First-principles data

## β-pyrochlore CsOs2O6, at 12 GPa
r2SCAN results
density of states within about 0.4 eV of the Fermi level: 0.534 states/eV per atom

## Zr6BSnSi (space group P-62c, #190)
PBEsol results
remark: doubtful
density of states within about 0.4 eV of the Fermi level: 0.716 states/eV per atom

## hexagonal Laves phase TiFe2
r2SCAN results
remark: doubtful
density of states within about 0.4 eV of the Fermi level: 0.634 states/eV per atom
spin polarisation near the Fermi level: -15.04 %
largest spin moment on one atom: 2.497 μB
measured: ordered moment 1.4 μB (for Fe, the largest, on the 6h site, at 4 K)

## MnS2 (space group Pa-3, #205), spins alternating (001) planes
PBEsol results
remark: doubtful: the average over energy may be far from the value at the Fermi level itself, and can even change the other way
density of states within about 0.4 eV of the Fermi level: 0.703 states/eV per atom